Simulation summary

According to PBEsol on HSE06 bands + SOC, delafossite AgAlO<sub>2</sub> (space group R-3m, rhombohedral) has a basal-plane μ<sub>p</sub> at 300 K of 16.02 cm² V⁻¹ s⁻¹, a hole drift mobility μ<sub>p</sub> (∥ c, T = 300 K) of 15.30 cm² V⁻¹ s⁻¹, a hole mobility along the stress direction at 300 K of 16.02 cm² V⁻¹ s⁻¹ and a mean hole mobility transverse to the applied stress at 300 K of 15.66 cm² V⁻¹ s⁻¹.
According to PBEsol on HSE06 bands + SOC, SnS (space group P3m1, trigonal) has a basal-plane μ<sub>p</sub> at 300 K of 28.88 cm² V⁻¹ s⁻¹, a hole drift mobility μ<sub>p</sub> (∥ c, T = 300 K) of 117.2 cm² V⁻¹ s⁻¹, a mean mobility of holes parallel to the strained plane at 300 K of 28.88 cm² V⁻¹ s⁻¹ and a hole mobility μ<sub>h</sub> normal to the plane of strain at 300 K of 117.2 cm² V⁻¹ s⁻¹. In experiments on SnS (Pnma), the hole mobility is 15 cm²/(V s) (single crystal, 5e+18 carriers per cm³, along c, 300 K) and the hole mobility is 90 cm²/(V s) (295 K). In experiments on SnS (orthorhombic, Pnma), the hole mobility is 90 cm²/(V s) (in the basal plane).
At the PBEsol on HSE06 bands + SOC level, tetragonal SiS2 (space group I-42d) shows a basal-plane μ<sub>p</sub> at 300 K of 23.18 cm² V⁻¹ s⁻¹, a hole drift mobility μ<sub>p</sub> (∥ c, T = 300 K) of 22.95 cm² V⁻¹ s⁻¹, a hole mobility along the stress direction at 300 K of 22.95 cm² V⁻¹ s⁻¹ and a mean hole mobility transverse to the applied stress at 300 K of 23.18 cm² V⁻¹ s⁻¹.
According to PBEsol on HSE06 bands + SOC, ordered Hf<sub>0.5</sub>Zr<sub>0.5</sub>S<sub>2</sub> (space group P-3m1, trigonal) (remark: doubtful) has a basal-plane μ<sub>p</sub> at 300 K of 9.841 cm² V⁻¹ s⁻¹.